Benchmark for beta-Ta2N

Lattice constant c. Calculations give 4.959 Å with DFT-PBE, 4.917 Å with DFT-PBEsol and 4.932 Å with DFT-r2SCAN. Experiment gives 4.919 Å (β).

Formation energy. Calculations give -1.05 eV/atom with PET-MAD-S 1.6 (machine-learned potential), -0.907 eV/atom with MACE-MPA-0 (machine-learned potential), -1.089 eV/atom with r2SCAN+rVV10, -1.04 eV/atom with DFT-HSE06, -0.956 eV/atom with LAK, -1.204 eV/atom with DFT (LDA), -0.799 eV/atom with rMS-RPBEl, -1.057 eV/atom with DFT-PBEsol, -0.942 eV/atom with PET-OMat-S (machine-learned potential), -1.032 eV/atom with r2SCAN+SOC, -0.917 eV/atom with DFT-PBE, -1.035 eV/atom with DFT-r2SCAN, -1.094 eV/atom with vdW-DF3-opt1 and -1.081 eV/atom with PET-OMAD-S (machine-learned potential). Experiment gives -270.7 kJ/mol, or -0.9352 eV/atom (formation enthalpy, 298.15 K, combustion bomb calorimetry).

Lattice constant a. Calculations give 5.29 Å with DFT-r2SCAN, 5.316 Å with DFT-PBE and 5.263 Å with DFT-PBEsol. Experiment gives 5.285 Å and 5.255 Å (trigonal).